Computed values

NaCl-type BrK was studied in PBE, where its mean electron effective mass equals 0.39 electron masses. In experiments on BrK (Fm-3m), the electron mass is 0.7 m_e (polaron mass, low temperature, cyclotron resonance).
Ag (biaxially strained by +0.75% in the (001) plane) was studied in SevenNet-l3i5 (machine-learned potential), where its volume equals 18.1 Å³ per atom. Experimentally, unstrained Ag (Fm-3m) has a volume of 16.87 Å³/atom (diffraction).